Simulation summary

vanadium sulfide (VS2) (R3m), -3.6% uniaxial strain along [1-100], other dimensions held | HSE06+D3(BJ) (remark: without LO-TO splitting) | maximum zone-center phonon frequency (no LO-TO splitting): 497 cm^-1; vs experimental value: unstrained VS2 (P-3m1): highest zone-centre phonon = 390 cm⁻¹ (powder, 5 K, far-infrared absorption in a CsI pellet)
Hf3SeS2 (Cmcm) | LAK | density of states within about 0.4 eV of the Fermi energy: 0.291 states/eV per atom
titanium ruthenium iridium silicide (Ti4RuIrSi4) (C2/m) | AM05 | ΔEf: -0.8 eV per atom
CsRbLi2Zn2O4 (C222), -2% uniaxial strain along [001] | r2SCAN meta-GGA | elastic strain energy: 2.185 meV/atom | uniaxial stress (+ tensile, − compressive): -2.398 GPa
intermetallic Ti3TaIn2 (P4/mmm), at 2.5 GPa | MACE-MPA-0 (machine-learned potential) (remark: without LO-TO splitting) | maximum zone-center phonon frequency (no LO-TO splitting): 229 cm^-1
In2Te2BrI (Cm) | optPBE-vdW (remark: without LO-TO splitting) | maximum zone-center phonon frequency (no LO-TO splitting): 213 cm^-1
CsSbBr6 (R-3) | HISS | volume per atom: 38 Å³ per atom
strontium lutetium selenide (SrLu2Se4) (Fd-3m) | HSE06 hybrid DFT | theoretical band gap Eg: 3.3 eV
TaCu2In (Fm-3m), +3% biaxial strain in the (110) plane, other dimensions held | r2SCAN meta-GGA | average nearest-neighbor distance: 2.733 Å | shortest bond length from Cu to its first coordination sphere: 2.732 Å | distance from Cu to its farthest first-shell neighbor: 2.789 Å
intermetallic PdCuAl2 (P4/mmm) | rMS-RPBEl | ΔEf: -0.6 eV per atom
potassium bismuth sulfide (KBiS2) (P-3m1) | r2SCAN meta-GGA | ΔEf: -0.9 eV per atom
Zn2HgAsI3 (Pm) | HSE06 hybrid DFT | ΔEf: -0.5 eV per atom
intermetallic ZrNbAl (I4/mmm) | r2SCAN meta-GGA | density of states within about 0.4 eV of the Fermi energy: 0.785 states/eV per atom | maximum zone-centre phonon frequency ω_max of the modelled cell: 333.4 cm^-1
SnPb3SeTe3 (R3m) | PET-OMAD-S (machine-learned potential) | elastic stiffness c44: 41.17 GPa | Hill-averaged Poisson ratio: 0.282 | longitudinal wave speed cL in a polycrystal: 2.945 km/s | transverse elastic wave velocity in the polycrystal: 1.623 km/s | elastic Debye temperature θD: 170.4 K
Mo3VSi4 (Pmmm) | PET-OMat-S (machine-learned potential) | volume per atom: 14 Å³ per atom
Fr4Au4Se3S (Imm2) | r2SCAN+rVV10 | volume per atom: 36 Å³ per atom
chromium tin germanide (Cr3SnGe2) (P6/mmm) | optB86b-vdW | volume per atom: 16 Å³ per atom
magnesium zirconium fluoride (MgZrF6) (Fm-3m) | evGW@r2SCAN | theoretical direct band gap: 12.72 eV
neodymium copper phosphide (NdCuP2) (I-4m2) | PET-OMat-S (machine-learned potential) | elastic stiffness c44: 68.20 GPa | Hill-averaged Poisson ratio: 0.238 | longitudinal wave speed cL in a polycrystal: 5.455 km/s | transverse elastic wave velocity in the polycrystal: 3.199 km/s | elastic Debye temperature θD: 397.2 K
intermetallic Ba2CoSn (R3m) | r2SCAN+rVV10 | total magnetic moment per atom: 0.2 μ_B/atom
IrCuZnAl (I-4m2) | DFT-LDA | volume per atom: 13 Å³ per atom
strontium lanthanum tin oxide (SrLa2SnO6) (R-3) | HSE06 hybrid DFT | theoretical direct band gap: 5.849 eV
intermetallic MgZrRuRh (F-43m) | HSE06 hybrid DFT | density of states within about 0.2 eV of the Fermi energy: 0.467 states/eV per atom | average vF: 6.806 10⁵ m/s | Hill-averaged shear modulus GH: 78.28 GPa | Young's modulus (Voigt–Reuss–Hill average): 203.0 GPa | elastic stiffness c11: 283.2 GPa | elastic stiffness c12: 107.7 GPa
Ca2OTe (P4/nmm) | DFT (PBEsol) | volume per atom: 22 Å³ per atom